| compound | space group | theory | remark | result | measured |
|---|---|---|---|---|---|
| MnFe2Sn2O7(OH)3 | Pmn21 | r2SCAN+U | - | computed direct band gap 1.35 eV | - |
| Au1 Pt1 | P6_3mc | DFT (r2SCAN) | - | magnetic moment per atom 0.0 μB/atom | - |
| ordered CsGa0.5Al0.5H2 | Pmma | G0W0 with the Wannier-Mott model (from r2SCAN) | with the binding by the Wannier-Mott model | computed optical bandgap at the G0W0/BSE level 1.71 eV | - |
| InVBr3 | R-3c | r2SCAN+U+rVV10 | - | density 4.80 g/cc; energy relative to competing phases 75 meV per atom | - |
| ordered Rb0.5Na0.5ZnSb | P-3m1 | hybrid DFT (HSE06) | - | computed direct band gap 1.34 eV | - |
| Al5 Au1 Gd3 | P-62m | DFT (r2SCAN) | - | formation energy per atom -0.6 eV atom⁻¹ | - |
| double perovskite Ba2CaReO6 | Fm-3m | DFT (PBE) | - | magnetic moment per atom 0.0 μB/atom | - |
| Sr4Fe3O10 | I4/mmm | DFT (r2SCAN) | - | density 5.53 g/cc; energy relative to competing phases -3 meV per atom; cohesive energy 5.30 eV atom⁻¹; N(EF) 0.11 per eV per atom | - |
| Mn3 Pt1 | P-4m2 | DFT (r2SCAN) | - | density 10.25 g/cc; energy relative to competing phases -88 meV per atom; cohesive energy 4.31 eV atom⁻¹; N(EF) 0.59 per eV per atom | - |
| Bi1 I3 | P6_3/mcm | r2SCAN+rVV10 | - | density 5.54 g/cc; energy relative to competing phases 40 meV per atom; cohesive energy 2.20 eV atom⁻¹ | Bi1 I3 (R-3): density = 5.64 g/cm³ (printed as specific gravity), cohesive energy = 1.62 eV per atom (heats of formation) |
| TiMn2Pt4Ga | Cmmm | DFT (PBE) | - | magnetic moment per atom 0.0 μB/atom | - |
| Cr1 Ge1 Ti1 | I4/mmm | DFT (r2SCAN) | - | formation energy per atom -0.4 eV atom⁻¹ | - |
| In1 Na1 O2 | R-3m | DFT (PBE) | - | magnetic moment per atom 0.0 μB/atom | - |
| Ba1 Fe1 O2 | C2/c | r2SCAN+U | - | formation energy per atom -2.2 eV atom⁻¹ | - |
| In1 Th1 | P4/mmm | DFT (r2SCAN) | - | volume per atom 29 A^3/atom | In1 Th1 (Pbcm): volume = 29.22 Å³/atom (diffraction) |
| α-SnS | - | hybrid DFT (HSE06) | - | computed direct band gap 1.48 eV | smallest direct gap = 1.3 eV (orthorhombic) |
| T2-MgAl2C2 | P-3m1 | DFT (r2SCAN) | - | computed direct band gap 3.39 eV | - |
| O4 Th1 Ti1 | I4_1/amd | DFT (r2SCAN) | - | density 6.38 g/cc; energy relative to competing phases 33 meV per atom; cohesive energy 7.39 eV atom⁻¹ | - |
| Cs8 Fe2 O3 Se4 | P-3m1 | r2SCAN+rVV10 | - | largest atomic magnetic moment 3.40 μB; μ_0M_s 0.00 T; energy of the lowest non-ferromagnetic order relative to the ferromagnetic state -436 meV per magnetic atom | - |
| Be2 Co1 O3 | Cmc2_1 | hybrid DFT (HSE06) | - | computed direct band gap 4.90 eV | - |
| MgZr2In7 | P4/mmm | DFT (r2SCAN) | - | formation energy per atom -0.2 eV atom⁻¹ | - |
| filled ice Ic (H2·H2O) | P4_12_12 | DFT (r2SCAN) | - | volume per atom 7 A^3/atom | - |
| Co1 Ga5 U1 | P4/mmm | DFT (PBE) | - | magnetic moment per atom 0.0 μB/atom | - |
| Ba2BeH6 | Fm-3m | r2SCANh | - | magnetic moment per atom 0.0 μB/atom | - |
| C3 Nb1 Sb1 Ta4 | P-3m1 | r2SCAN+rVV10 | - | volume per atom 15 A^3/atom | - |
| Ba1 Po1 | Fm-3m | r2SCAN+rVV10 | - | magnetic moment per atom 0.0 μB/atom | - |
| Ba1 O6 Sr1 Tc1 Ti1 | F-43m | DFT (r2SCAN) | - | volume per atom 13 A^3/atom | - |
| Ba1 C4 O4 | I4/mcm | PBE0 | - | computed E_gap 4.9 eV | - |
| NiMn2VO6 | P-1 | r2SCAN+rVV10 | - | density 5.37 g/cc; energy relative to competing phases 29 meV per atom; cohesive energy 5.49 eV atom⁻¹ | - |
| F6 Na2 Ni1 Pd1 | P2_1/c | DFT (PBE) | - | density 4.22 g/cc; energy relative to competing phases 38 meV per atom; cohesive energy 3.72 eV atom⁻¹ | - |
| Se2 Tl1 V2 | I4/mmm | DFT (PBEsol) | - | magnetic moment per atom 0.0 μB/atom | - |
| Ba2LaF7 | P63/mmc | hybrid DFT (HSE06) | - | computed E_gap 8.2 eV | - |